Simulation summary

[PBE0@PBE] gallium aluminum arsenide Ga2Al3As5, slab model of the (100) surface, film thickness ~8 Å, {110}-oriented with respect to the parent cubic axes, P in place of the outermost As: calculated band gap = 2.6 eV
[DFT-PBEsol] gallium aluminum antimonide GaAl5Sb6 (No. 6), substitutional Mg on the Al site (Mg_Al) (site 2 of 5), 1 in every 10 substituted: calculated largest Eg near the Fermi energy = 0.620 eV, calculated gap between the highest occupied and lowest unoccupied levels = 0.000 eV
[revPBE] PdPt3Se4S4 (No. 2) (remark: doubtful: it includes the strain energy of another functional's geometry): enthalpy of mixing ΔH_mix from the P21/c end members PdSeS and PtSeS = -0.692 meV per atom
[DFT (LDA)] In2GaAlSb2As2 (No. 25): mean bond length at the As site for 4-fold coordination = 2.563 Å
[revTPSS] rutile magnesium difluoride (No. 136), (001) face, 4.6-Å-thick slab: calculated smallest valence-to-conduction band gap at the same k-point = 5.983 eV; vs lab value: bulk MgF2 (P42/mnm): band gap = 12.4 eV (reflectance)
[PET-MAD-S 1.6 (machine-learned potential)] TiMoWSnS8 (P-1): shear modulus (VRH average) = 29.59 GPa, Young's modulus (Voigt–Reuss–Hill average) = 72.61 GPa, highest phonon frequency at q = 0 for the cell used in the calculation = 393.9 cm^-1, VRH Poisson's ratio = 0.227, isotropic aggregate VP = 4.203 km s⁻¹, isotropic aggregate VS = 2.498 km s⁻¹
[PET-MAD-S 1.6+D3(BJ) (machine-learned potential)] W2Se3Te (No. 12): formation energy = -0.5 eV/atom
[MACE-MPA-0 (machine-learned potential)] ScInGa4Al2N8 (No. 119): atomic volume = 12 Å3/atom
[DFT-PBE] C49-titanium disilicide, (001) face, 7.2-Å-thick slab: WF = 4.4 eV; vs lab value: TiSi2 (Fddd): work function = 3.95 eV
[PET-OMAD-S (machine-learned potential)] Cd2P3I (C2/c): atomic volume = 23 Å3/atom; vs lab value: Cd2P3I (Cc): volume = 23.74 Å³/atom (diffraction)
[DFT-PBEsol] scandium indium nitride Sc3In2N5 (No. 12), (110) face, 9.1-Å-thick slab: surface energy = 2.3 J/m²
[DFT-PBE] tantalum niobium tungsten carbide Ta2NbWC4 (No. 156), substitutional Zr on the Ta site (Zr_Ta) (site 2 of 2), 1 in every 8 substituted (remark: doubtful: it includes the strain energy of another functional's geometry): energy of substitution = -0.3 eV